Measurements on Ba3MgSb2O9 (P63/mmc) find a volume of 14.21 Å³/atom (diffraction).
Task: estimate the r2SCANh result for Ba3MgSb2O9 in P63/mmc.
Answer: volume 14.2 Å³/atom

Task: estimate the r2SCANh result for ordered In0.5Ga0.5O in R-3m.
Answer: volume 12.5 Å³/atom